As measured, LiNH2 (I-4) has a formation enthalpy of -182 kJ/mol (tetragonal, 298 K). Calculations on tetragonal lithium amide with r2SCAN yield an enthalpy of formation of -0.56 eV per atom. With r2SCAN+U, we obtain for Ho2CoPa4O14 (C2/m) an enthalpy of formation of -3.81 eV per atom. With r2SCAN, we obtain for Pb2SnIF5 (Cm) an enthalpy of formation of -2.23 eV per atom. Calculations on ordered PbSn0.5Ge0.5Te2 (P4/mmm) with r2SCAN+rVV10 yield an enthalpy of formation of -0.27 eV per atom. In the lab, FeCl2 (lawrencite, R-3m) shows a formation enthalpy of -341.7 kJ/mol (298.15 K). With r2SCAN+U, we obtain for FeCl2 (C2/m) an enthalpy of formation of -1.21 eV per atom. With r2SCAN+rVV10, we obtain for Na4(O2)(OH)2 (I4/mmm) an enthalpy of formation of -1.29 eV per atom. When Ba2Si (Pnma) is measured, the formation enthalpy is -107 kJ/mol (powder, Knudsen effusion vapour pressures). With PBE, we obtain for Ba2Si (dibarium silicide) (P63/mmc) an enthalpy of formation of -0.26 eV per atom. Calculations on Cs2Ba2V3F12 (R-3m) with r2SCAN+U yield an enthalpy of formation of -3.32 eV per atom. Calculations on BaCoSiO4 (barium cobalt orthosilicate) (P1) with r2SCAN+U yield an enthalpy of formation of -2.73 eV per atom. With r2SCAN+rVV10, we obtain for ReO3Cl (P21/c) an enthalpy of formation of -1.46 eV per atom. With r2SCAN, we obtain for Y3Co2Si7 (Amm2) an enthalpy of formation of -0.63 eV per atom. With r2SCAN, we obtain for Mn2SnBi2 (Ibam) an enthalpy of formation of 0.12 eV per atom. With r2SCAN, we obtain for FeCr3S6 (P21/m) an enthalpy of formation of -0.88 eV per atom. Calculations on KEuNb2O6 (Imm2) with r2SCAN yield an enthalpy of formation of -2.96 eV per atom. Calculations on beta-pyrochlore CsOs2O6 with PBE yield an enthalpy of formation of -1.24 eV per atom. With r2SCAN, we obtain for Rh2NbGa (Fm-3m) an enthalpy of formation of -0.56 eV per atom. Calculations on Cs2U3Si2O13 (R-3m) with r2SCAN+U yield an enthalpy of formation of -3.13 eV per atom. In experiments on MgCO3 (R-3c), the formation enthalpy is -1095.8 kJ/mol (magnesite, 298.15 K). Calculations on magnesite (magnesium carbonate) (R-3c) with PBE yield an enthalpy of formation of -2.03 eV per atom. Calculations on Cs2KP (P63/mmc) with r2SCAN+rVV10 yield an enthalpy of formation of -0.36 eV per atom. With r2SCAN, we obtain for LaCdIn (P63/mmc) an enthalpy of formation of -0.57 eV per atom. With r2SCAN, we obtain for Ra3Ba2Zr3O11 (P4/mmm) an enthalpy of formation of -3.37 eV per atom. With r2SCAN, we obtain for ordered Rb0.5K1.5O (P42/mcm) an enthalpy of formation of -1.13 eV per atom. Calculations on Zr3Ti2Al3 (P63/mcm) with r2SCAN yield an enthalpy of formation of -0.41 eV per atom. Calculations on NaCl-type barium polonide with HSEsol yield an enthalpy of formation of -1.83 eV per atom. Calculations on CoOsSb4 (C2/m) with r2SCAN yield an enthalpy of formation of -0.06 eV per atom. Calculations on La2CuSbS5 (Ima2) with r2SCAN yield an enthalpy of formation of -1.54 eV per atom. With r2SCANh, we obtain for MnCrO4 (Pca21) an enthalpy of formation of -1.95 eV per atom. With r2SCAN, we obtain for LaMnC (P42/nnm) an enthalpy of formation of -0.18 eV per atom. With r2SCAN, we obtain for Zr5BeGe3 (P63/mcm) an enthalpy of formation of -0.76 eV per atom. Calculations on V5Pd (P-3m1) (no spin) with PBE yield an enthalpy of formation of -0.05 eV per atom. Calculations on Cs5AuSe2 (Imm2) with HSE06 yield an enthalpy of formation of -0.91 eV per atom. With PBE+D3, we obtain for C3H4SeS (P-1) an enthalpy of formation of 0.15 eV per atom.